Calculated properties

- Ti3HfN4 (C2/m): LAK average DOS within approximately ±0.4 eV of the Fermi level 0.383 states/eV per atom
- Mo2S3Se (P3m1), +3.6% uniaxial deformation along [1-100]: PET-MAD-S 1.6+D3(BJ) (machine-learned potential) strain energy 13.92 meV/atom, uniaxial normal stress (compression negative) 6.584 GPa
- Al2YInN4 (P3m1): DFT-PBE ρ 4.710 g/cm^3, average nearest-neighbor distance 1.981 Å, length of lattice vector a 3.395 Å, unit cell dimension c 11.08 Å, mean distance between the yttrium site and the 4 closest atoms 2.198 Å
- CdBaPF (P4/nmm), (001) biaxial strain, ε = +4.5%: DFT-PBE strain energy 22.97 meV/atom, avg. in-plane stress (+ = tension) 3.349 GPa
- CrTaC2 (P4/mmm): DFT-PBE ΔEf -0.22 eV/atom
- NiO (F-43m), on the lattice of ZnO: MACE-MPA-0 (machine-learned potential) arithmetic mean of the Voigt and Reuss shear moduli 37.93 GPa, E_Hill 103.7 GPa, elastic constant C11 163.1 GPa, elastic constant C12 113.6 GPa, elastic constant C44 50.53 GPa; vs experiment: unstrained NiO (Fm-3m): shear modulus = 90.8 GPa (at 298 K, from the elastic constants), Young's modulus = 220 GPa (298 K, fully dense)
- FeCo (P21/m): DFT (LDA) total magnetic moment per atom 2.10 Bohr magnetons per atom; vs experiment: FeCo (CsCl type (B2), Pm-3m): saturation moment per atom = 2.35 μB (atomically ordered)
- MnSe (P63/mmc), (10-10) biaxial strain, ε = +0.5%: DFT-PBEsol largest single-site spin moment (m_max) 3.863 Bohr magnetons, strain energy 0.255 meV/atom, avg. in-plane stress (+ = tension) 0.591 GPa
- AlGaScN3 (Cmcm): mBJ harmonic mean of the directional hole effective masses 0.537 m₀
- HgCdSeTe (P3m1), -3% biaxial (0001) strain at constant perpendicular cell length: DFT-PBE strain energy 18.03 meV/atom, avg. in-plane stress (+ = tension) -2.970 GPa
- Mo3WS8 (Pmm2): HSE06@PBE calculated energy band gap 1.41 eV
- AlGa2P2As (P3m1): DFT-PBE CBM effective mass 0.10 m₀
- Ti2MgSrO6 (I4mm): revPBE calculated smallest valence-to-conduction band gap at the same k-point 2.565 eV
- Ga4Br7 (R-3m), (0001) biaxial strain, ε = -0.75%: DFT-r2SCAN length of lattice vector a 7.307 Å, unit cell dimension c 45.04 Å, ρ 4.009 g/cm^3, average nearest-neighbor distance 2.563 Å, d_min(Br–first shell) 2.326 Å, distance from bromine to the furthest atom in its first coordination sphere 2.544 Å
- GaInAs2 (Cm), Cm atomic arrangement with 39% mixed pairs: DFT-PBEsol ΔEf -0.24 eV/atom
- KLiAu2S2 (Amm2), -0.8% biaxial strain in the (001) plane: PET-MAD-S 1.6+D3(BJ) (machine-learned potential) lowest zone-center optical phonon frequency (negative if imaginary) -141.2 1/cm
- GeSi5C6 (P31m), (10-10) biaxial strain, ε = -0.5%: GFN1-xTB (tight binding) CBM effective mass 0.51 m₀
- YPO4 (I41/amd), in the unit cell of YAsO4: HSE06@PBE calculated energy band gap 6.99 eV; vs experiment: unstrained YPO4 (I41/amd): band gap = 8.1 eV
- GaCu2BS4 (I-4): DFT-PBEsol harmonic mean of the directional hole effective masses 0.821 m₀
- TiWN (Pmn21), in the unit cell of ZrTiN: DFT (LDA) average DOS within approximately ±0.2 eV of the Fermi level 0.664 states/eV per atom
- SnNiCu2 (Cmcm), (001) biaxial strain, ε = -1%: DFT-PBE distance from nickel to the furthest atom in its first coordination sphere 2.833 Å, perpendicular strain ε⊥ along the (001) normal 0.945 %
- rutile GeO2 (P42/mnm), +1.5% uniaxial deformation along [001]: HSE06@PBE calculated energy band gap 3.25 eV; vs experiment: unstrained GeO2 (rutile, P42/mnm): band gap = 4.68 eV
- InYSc2N4 (Pmm2): PW91 CBM effective mass 0.27 m₀
- MoN (P63mc), P = 10 GPa, initial structure: wurtzite: PW91 average DOS within approximately ±0.2 eV of the Fermi level 0.637 states/eV per atom